ZnPbTi$_4$N$_2$ (zinc lead titanium nitride) in P$\bar{6}$m2, No. 187 was studied in DFT-r2SCAN, where its lattice parameter a equals 3.099 angstrom, its unit-cell edge length c equals 13.50 angstrom, its D$_{calc}$ equals 7.278 g/cm3, its average nearest-neighbor distance equals 2.295 angstrom, its shortest Ti–neighbor distance in the first coordination shell equals 2.086 angstrom and its longest Ti bond length in the first coordination shell equals 2.102 angstrom.
V$_4$AgAuS$_8$ (vanadium silver gold sulfide) in Cm, No. 8 was studied in DFT-r2SCAN, where its lattice parameter a equals 6.415 angstrom, its b equals 15.06 angstrom, its unit-cell edge length c equals 6.397 angstrom, its D$_{calc}$ equals 4.746 g/cm3, its average nearest-neighbor distance equals 2.325 angstrom and its conventional unit cell angle β equals 120.0 degrees.
Within DFT-PBEsol, MnCoNi$_6$ intermetallic in Pmm2, No. 25 (ε_[001] = +0.75%, uniaxial) is found to have a lattice parameter a of 4.004 angstrom, a b of 4.920 angstrom, a unit-cell edge length c of 4.321 angstrom, a D$_{calc}$ of 9.092 g/cm3, an average nearest-neighbor distance of 2.435 angstrom and a shortest Co–neighbor distance in the first coordination shell of 2.445 angstrom.
TiCu$_2$ intermetallic in Cmcm, No. 63 (ε_[001] = +0.75%, uniaxial) was studied in DFT-r2SCAN, where its lattice parameter a equals 7.907 angstrom, its b equals 4.514 angstrom, its unit-cell edge length c equals 4.410 angstrom, its D$_{calc}$ equals 7.384 g/cm3, its average nearest-neighbor distance equals 2.563 angstrom and its shortest Ti–neighbor distance in the first coordination shell equals 2.563 angstrom.
AgNiIn$_2$ intermetallic in P3m1, No. 156 (P = 8 GPa) was studied in DFT-r2SCAN, where its lattice parameter a equals 3.070 angstrom, its unit-cell edge length c equals 8.602 angstrom, its D$_{calc}$ equals 9.371 g/cm3, its average nearest-neighbor distance equals 2.645 angstrom, its shortest Ni–neighbor distance in the first coordination shell equals 2.546 angstrom and its longest Ni bond length in the first coordination shell equals 2.600 angstrom.
Within DFT-r2SCAN, Y$_4$As$_3$ (yttrium arsenide) in R$\bar{3}$m, No. 166 (P = 4 GPa) is found to have a lattice parameter a of 4.027 angstrom, a unit-cell edge length c of 37.90 angstrom, a D$_{calc}$ of 5.432 g/cm3 and an average nearest-neighbor distance of 2.802 angstrom.
Experiment gives Mg2P2O7 (P21/c) b = 8.295 Å (X-ray diffraction, on the paper's own axes) and a density of 3.058 g/cm³ (monoclinic). Within DFT-r2SCAN, alpha-Mg$_2$P$_2$O$_7$ is found to have a lattice parameter a of 6.954 angstrom, a b of 8.290 angstrom, a unit-cell edge length c of 9.069 angstrom, a D$_{calc}$ of 3.089 g/cm3, an average nearest-neighbor distance of 1.611 angstrom and a conventional unit cell angle β of 113.8 degrees.
Mn$_3$Pt intermetallic in Pm$\bar{3}$n, No. 223 (parallel spins) was studied in DFT-PBEsol, where its lattice parameter a equals 4.547 angstrom, its D$_{calc}$ equals 12.71 g/cm3 and its average nearest-neighbor distance equals 2.341 angstrom.
Experimentally, unstrained MgTi2O4 (spinel, Fd-3m) has a density of 4.05 g/cm³ (pycnometry). Within DFT-r2SCAN, MgTi2O4 in Cmcm (+1.5% biaxial strain in the (001) plane) is found to have a lattice parameter a of 2.922 angstrom, a b of 9.725 angstrom, a unit-cell edge length c of 9.818 angstrom, a D$_{calc}$ of 4.381 g/cm3, an average nearest-neighbor distance of 2.033 angstrom and a shortest Mg–neighbor distance in the first coordination shell of 2.073 angstrom.
Au$_2$Bi$_3$ intermetallic in P6$_3$/mmc, No. 194 was studied in DFT-PBEsol, where its lattice parameter a equals 4.812 angstrom, its unit-cell edge length c equals 13.33 angstrom, its D$_{calc}$ equals 12.68 g/cm3 and its average nearest-neighbor distance equals 2.910 angstrom.
ordered W$_{0.75}$Mo$_{0.25}$O$_3$ in Pmm2, No. 25 was studied in DFT-r2SCAN, where its lattice parameter a equals 5.311 angstrom, its b equals 10.62 angstrom, its unit-cell edge length c equals 3.979 angstrom, its D$_{calc}$ equals 6.208 g/cm3, its average nearest-neighbor distance equals 1.820 angstrom and its shortest Mo–neighbor distance in the first coordination shell equals 1.708 angstrom.
Within DFT-r2SCAN, ordered HfSi$_{2.5}$Ge$_{1.5}$C$_2$ in R3m, No. 160 (P = 1 GPa) is found to have a lattice parameter a of 3.195 angstrom, a unit-cell edge length c of 74.08 angstrom, a D$_{calc}$ of 5.807 g/cm3, an average nearest-neighbor distance of 2.083 angstrom and an average distance from the Hf site to its first coordination shell of 2.131 angstrom.
ordered NiGe$_{1.5}$Si$_{0.5}$ in Aem2, No. 39 was studied in DFT-r2SCAN, where its lattice parameter a equals 5.655 angstrom, its b equals 10.76 angstrom, its unit-cell edge length c equals 5.654 angstrom, its D$_{calc}$ equals 7.016 g/cm3, its average nearest-neighbor distance equals 2.436 angstrom and its shortest Ge–neighbor distance in the first coordination shell equals 2.441 angstrom.
In the lab, unstrained MgTe (wurtzite, P63mc) shows a density of 3.85 g/cm³. In the lab, unstrained MgTe (zincblende, F-43m) shows a = 6.42 Å. zincblende MgTe (ε_[111] = -4.5%, uniaxial) was studied in DFT-r2SCAN, where its lattice parameter a equals 6.423 angstrom, its D$_{calc}$ equals 3.817 g/cm3, its average nearest-neighbor distance equals 2.760 angstrom, its shortest Te–neighbor distance in the first coordination shell equals 2.760 angstrom, its longest Te bond length in the first coordination shell equals 2.790 angstrom and its mean transverse strain ε$_{trans}$ equals 1.316 %.
CoPdAu$_2$Sn$_4$ intermetallic in C2/m, No. 12 (-2.4% equibiaxial strain in (100)) was studied in DFT-r2SCAN, where its lattice parameter a equals 13.09 angstrom, its b equals 4.060 angstrom, its unit-cell edge length c equals 7.063 angstrom, its D$_{calc}$ equals 10.83 g/cm3, its average nearest-neighbor distance equals 2.642 angstrom and its shortest Au–neighbor distance in the first coordination shell equals 2.750 angstrom.
GeBi$_2$Se$_2$Te$_2$ in R$\bar{3}$m, No. 166 (P = 6 GPa) was studied in DFT-r2SCAN, where its lattice parameter a equals 3.957 angstrom, its unit-cell edge length c equals 39.80 angstrom, its D$_{calc}$ equals 8.343 g/cm3, its average nearest-neighbor distance equals 2.851 angstrom, its shortest Bi–neighbor distance in the first coordination shell equals 2.887 angstrom and its longest Bi bond length in the first coordination shell equals 2.887 angstrom.
Au$_2$CuBi intermetallic in P4/mmm, No. 123 was studied in DFT-r2SCAN, where its lattice parameter a equals 3.252 angstrom, its unit-cell edge length c equals 7.273 angstrom, its D$_{calc}$ equals 14.39 g/cm3 and its average nearest-neighbor distance equals 2.823 angstrom.
Within DFT-r2SCAN, Ga$_2$AlP$_3$ (gallium aluminum phosphide) in Cm, No. 8 (P = 3 GPa) is found to have a lattice parameter a of 14.18 angstrom, a b of 3.808 angstrom, a unit-cell edge length c of 9.105 angstrom, a D$_{calc}$ of 3.644 g/cm3, an average nearest-neighbor distance of 2.336 angstrom and a shortest P–neighbor distance in the first coordination shell of 2.333 angstrom.
LiTaO$_2$ (lithium tantalum oxide) in P6$_3$/mmc, No. 194 was studied in DFT-PBEsol, where its lattice parameter a equals 2.884 angstrom, its unit-cell edge length c equals 10.44 angstrom, its D$_{calc}$ equals 9.709 g/cm3 and its average nearest-neighbor distance equals 2.108 angstrom.
In the lab, In2S3 (R-3c) shows a = 6.561, c = 17.57 Å (diffraction). In the lab, In2S3 (β, I41/amd) shows a density of 4.613 g/cm³ (single crystal). corundum-type In$_2$S$_3$ was studied in DFT-HSE06, where its lattice parameter a equals 6.586 angstrom, its unit-cell edge length c equals 17.66 angstrom, its D$_{calc}$ equals 4.892 g/cm3, its average nearest-neighbor distance equals 2.559 angstrom, its shortest In–neighbor distance in the first coordination shell equals 2.559 angstrom and its longest In bond length in the first coordination shell equals 2.706 angstrom.
Ta2GaSe2 in R-3m (-0.75% biaxial strain in the (0001) plane) was studied in r2SCAN+D3(BJ), where its lattice parameter a equals 3.237 angstrom, its unit-cell edge length c equals 31.89 angstrom, its D$_{calc}$ equals 10.15 g/cm3, its average nearest-neighbor distance equals 2.584 angstrom, its shortest Se–neighbor distance in the first coordination shell equals 2.536 angstrom and its longest Se bond length in the first coordination shell equals 2.536 angstrom.
Within DFT-r2SCAN, Cr2NbWN4 in P3m1 (+1.6% biaxial strain in the (0001) plane) is found to have a lattice parameter a of 3.208 angstrom, a unit-cell edge length c of 10.27 angstrom, a D$_{calc}$ of 7.927 g/cm3, an average nearest-neighbor distance of 1.929 angstrom, a shortest W–neighbor distance in the first coordination shell of 1.989 angstrom and a longest W bond length in the first coordination shell of 2.151 angstrom.
SrGeBr6 in Fm-3m was studied in DFT-HSE06, where its lattice parameter a equals 11.03 angstrom, its D$_{calc}$ equals 3.164 g/cm3 and its average nearest-neighbor distance equals 2.545 angstrom.
As measured, HfSiO4 (I41/amd) has a = 6.572, c = 5.963 Å (zircon) and a density of 6.976 g/cm³ (hafnon, X-ray). HfSiO4 in I41/amd was studied in DFT-r2SCAN, where its lattice parameter a equals 6.556 angstrom, its unit-cell edge length c equals 5.966 angstrom, its D$_{calc}$ equals 7.009 g/cm3, its average nearest-neighbor distance equals 1.704 angstrom, its shortest Hf–neighbor distance in the first coordination shell equals 2.105 angstrom and its longest Hf bond length in the first coordination shell equals 2.259 angstrom.